r2SCAN predicts that Ca2BiBr (#141) has a shear modulus of 16 GPa and a Young's modulus of 40 GPa.
PBEsol ΔSCF, scaled to measurement predicts that Ca3Gd9Al13Si7O44N4 (C2) has an energy of Ce³⁺'s lowest 4f-5d absorption of 2.16 eV and an energy of Ce³⁺'s 5d-4f emission of 1.82 eV.
r2SCAN gives potassium tetrafluorogallate (KGaF4) (#62) a computed band gap of 6.5 eV.
RPBE predicts that ZnGa6ON6(10-10) (#173) (remark: on the GaN side of (10−10), C nearest to Ga, H to N) has a barrier to splitting gaseous CH4 in RPBE of 1.11 eV and a transition-state energy for splitting CH4 in RPBE of 1.11 eV.
HSE06 gives Li3Ba2AgTe4 (#164) a computed least direct gap of 2.46 eV and a computed band gap with spin-orbit coupling of 2.20 eV.
DD-r2SCANH with spin-orbit coupling gives calcium magnesium tungstate (Ca2MgWO6) (#14) an excess of the least direct gap over the band gap by DD-r2SCANH of 0.05 eV.
r2SCAN+rVV10 predicts that CaHf2SnS6 (#11) has a formation energy of -1.7 eV/atom.
r2SCAN+U+rVV10 gives CdV2F12 (#4) a formation energy of -2.7 eV/atom.
r2SCAN gives Zr3Rh4Si4 (#71) a bulk modulus of 198 GPa.
an optimally tuned hybrid (PBE-based, with a spin-orbit correction) predicts that BaMg2Sb2 (#164) has a computed excess of the least direct gap over the band gap, by the optimally tuned hybrid of 0.80 eV.
r2SCAN gives Tl4AgNb3O14 (#166) a formation energy of -1.8 eV/atom.
HSEsol predicts that AlNbN2 (#194) has a computed least direct gap of 2.01 eV, a computed band gap with spin-orbit coupling of 1.50 eV, a density of 6.68 g/cm³ and an energy above competing phases of 45 meV/atom.